{"compound": "orthorhombic GaFe₂Sm₆(100)", "space_group": "No. 71", "method": "DFT (r2SCAN)", "work function [eV]": 2.8}
{"compound": "tetragonal Mn₅Nb₄Li₆H₃₀(211)", "space_group": "No. 82", "system": "no spin", "method": "DFT (r2SCAN)", "surface energy [J/m²]": 0.9}
{"compound": "trigonal PdNi₂Co₁₅(21̄1̄2)", "space_group": "No. 162", "method": "DFT (r2SCAN)", "work function [eV]": 5.0}
{"compound": "hexagonal InFeO₃", "system": "transition: Néel", "method": "HSE06 fit to orders", "Curie-Weiss temperature by the fit to orders in HSE06 [K]": -1010}
{"compound": "trigonal CoW₂MgP₄", "space_group": "No. 156", "method": "r2SCAN+rVV10", "volume [Å³ per atom]": 15}
{"compound": "trigonal YLiTeS", "space_group": "No. 156", "method": "r2SCAN+rVV10", "density [g/cm³]": 4.06, "energy above competing phases [meV/atom]": 97, "cohesive energy [eV/atom]": 4.62}
{"compound": "monoclinic Mg₃(PO₄)₂·8H₂O", "space_group": "No. 15", "method": "G0W0@r2SCAN", "computed excess of the least direct gap over the band gap by G0W0, before the exciton [eV]": 0.00}
{"compound": "orthorhombic lithium gallium sulfide", "space_group": "No. 29", "method": "r2SCANh", "volume [Å³ per atom]": 20, "measured": "LiGaS2 (Pna21): volume 20.01 Å³/atom (diffraction)"}
{"compound": "SrV3In5", "space_group": "P-1", "method": "DFT (r2SCAN)", "largest atomic moment [μB]": 1.70, "magnetisation [T]": 0.00, "size of the spin polarisation at Fermi level [%]": 0.00}
{"compound": "rhombohedral SnSbTe", "space_group": "No. 166", "method": "r2SCAN+rVV10", "magnetic moment [μB per atom]": 0.0}
{"compound": "cubic PdLi₁₅Te₈", "space_group": "No. 216", "method": "DFT (r2SCAN)", "volume [Å³ per atom]": 23}
{"compound": "cubic AlIr₆MnB", "space_group": "No. 216", "method": "DFT (r2SCAN)", "formation energy [eV per atom]": -0.3}